Simulation summary

A neutral C vacancy in Sn3C2Ge [I-4m2] (30-atom cell) was studied in DFT (PBE), where its density of states within about 0.4 eV of the Fermi energy equals 0.257 states/eV per atom.

Within PET-MAD-S 1.6 (machine-learned potential), the (11-20) surface of ordered Mo0.5W0.5N [No. 187] (8.5 Å thick film) is found to have an E_surf of 2.0 J/m².

SiGeO4 [C2221] was studied in DFT (r2SCAN), where its calculated band gap equals 5.1 eV.

IrCo2 [No. 71] was studied in SevenNet-l3i5 (machine-learned potential), where its min. optical phonon freq. at Γ (imag. as negative) equals 120.7 1/cm.

C [Fmmm] was studied in r2SCAN+rVV10, where its V/N equals 9 A^3/atom. Experiment gives it a volume of 8.74 Å³/atom (diffraction).

As substituting for Se in a sheet of WSe2 (1 in 24) was studied in DFT (PBEsol), where its unit cell dimension a equals 3.271 angstrom, its vertical height h between the lowest and highest atoms equals 3.450 angstrom, its average of the 3 shortest interatomic distances from the doping site equals 2.558 angstrom and its areal strain based on area per atom equals -0.106 %.

The (0 1 0) surface of MnFe2Co [No. 44] (4.0 Å thick film) was studied in DFT (PBE), where its workfunction equals 4.6 eV.

Within DFT (LDA), the (100) surface of GaAlWO6 [P-421m] (9.2 Å film) is found to have a VBM depth below vacuum of 7.9 eV.

Within HSE06@PBE, a 2D sheet of SnSSe [No. 10] (1L) is found to have a calculated direct band gap of 1.634 eV.

Within DFT (PBEsol), InAlN2 [P3m1] is found to have a V/N of 13 A^3/atom.

Within MACE-MPA-0 (machine-learned potential), the (010) surface of GeCSi6 [Cm] (5.5 Å film) is found to have an E_surf of 1.0 J/m².

Within DFT (PBE), the Cr_Mo defect (15-fold site) in Mo5Si3 [No. 193] (1/20 substitution) is found to have a density of states within about 0.4 eV of the Fermi energy of 0.827 states/eV per atom, a spin polarization near the Fermi level of 1.80 %, a net spin magnetization integrated over the cell of 2.045 μ_B and a largest local spin magnetic moment μ_spin of 2.177 μ_B.

ordered Ba0.5Sr0.5Zr0.5Ti0.5O3 [No. 25] was studied in DFT (PBEsol) (remark: doubtful: it includes the strain energy of another functional's geometry), where its ΔEf equals -3.3 eV/atom.

In2AlPAs2 [No. 156] was studied in revPBE, where its directionally averaged hole effective mass (harmonic mean) equals 0.103 m_0.

Within DFT (PBE), Mg4AlNbO8 [I-4] is found to have a unit cell dimension a of 7.210 angstrom and a cell parameter along the c axis of 6.943 angstrom.

Within revPBE, ZrTiGe2O8 [Immm] (remark: doubtful: it includes the strain energy of another functional's geometry) is found to have an alloy formation enthalpy from the Cmmm parent compounds TiGeO4 and ZrGeO4 of 3.792 meV atom⁻¹.

Within DFT (PBE), the Co_Ni defect in FeNi4 [No. 12] (1/24 substitution) is found to have a substitution energy E_sub of 0.1 eV.

Within hybrid DFT (HSE06), a sheet of WMoTe2S2 (remark: doubtful: it includes the strain energy of another functional's geometry) is found to have a mixing energy relative to isostructural WMoS4 and WMoTe4 sheets of 14.43 meV atom⁻¹.

ThCr2Si2-type SrCo2P2 was studied in DFT (PBEsol), where its density of states within about 0.2 eV of the Fermi energy equals 0.717 states/eV per atom, its spin polarization near the Fermi level equals 30.38 % and its largest local spin magnetic moment μ_spin equals 0.336 μ_B.

Within DFT (PBEsol), La2O2Se [No. 164] is found to have a ΔEf of -3.2 eV/atom.

The (1 1 0) surface of Al2Cu [No. 47] (6.5 Å thick film) was studied in AM05 (remark: doubtful: it includes the strain energy of another functional's geometry), where its E_surf equals 1.2 J/m².

Within DFT (PBEsol), the (10-11) surface of TiO2 [No. 180] (7.8 Å thick film) is found to have an electron affinity of 4.5 eV. When TiO2 (phase not stated) is measured, the electron affinity is 3.9 eV.

The Mn_Mo defect in cubic Laves phase ZrMo2 (1/16 substitution) was studied in SevenNet-0 (machine-learned potential), where its substitution energy E_sub equals 0.1 eV.

The (11-20) surface of SrAlSi [No. 187] (10.6 Å thick film) was studied in DFT (PBEsol), where its density of states within about 0.2 eV of the Fermi energy equals 0.439 states/eV per atom.

A neutral S vacancy in GeSb2STe3 [R3m] (28-atom cell) was studied in rev-vdW-DF2, where its avg. 1NN radial relaxation around the defect (+ outward, − inward) equals -0.031 angstrom and its maximum host-atom displacement equals 0.211 angstrom.

The (0 1 0) surface of ordered Hf0.5Ti0.5O2 [No. 18] (5.1 Å thick film) was studied in DFT (PBEsol), where its electron affinity equals 3.7 eV.

The Se_P defect in Ga2NP [No. 156] (1/9 substitution) was studied in r2SCAN+SOC (remark: doubtful: it includes the strain energy of another functional's geometry), where its substitution energy E_sub equals 0.1 eV.

Within SCAN, rutile NiF2 is found to have a largest local spin magnetic moment μ_spin of 1.741 μ_B. Measurements on it find an ordered moment of 1.96 μB (rutile with small orthorhombic distortion below TN, single crystal, for Ni, 10 K, high-energy nonresonant magnetic x-ray diffraction).

GeAs11Te18 [No. 8] was studied in rVV10, where its unit cell dimension a equals 14.64 angstrom, its b lattice parameter equals 12.32 angstrom and its cell parameter along the c axis equals 10.19 angstrom.

Within PET-MAD-S 1.6 (machine-learned potential), Pb substituting for As in SrPtAs [P63/mmc] (1 in 8) is found to have a substitution energy E_sub of 1.4 eV.

The (0 0 1) surface of Co2Ni2Cu [No. 71] (18.6 Å thick film) was studied in DFT (PBEsol), where its density of states within about 0.2 eV of the Fermi energy equals 1.154 states/eV per atom, its spin polarization near the Fermi level equals -71.21 % and its largest local spin magnetic moment μ_spin equals 1.852 μ_B.

Within DFT (PBEsol), Ba substituting for La in LaPt5 [P6/mmm] (16.7% Ba) is found to have a density of states within about 0.4 eV of the Fermi energy of 0.646 states/eV per atom.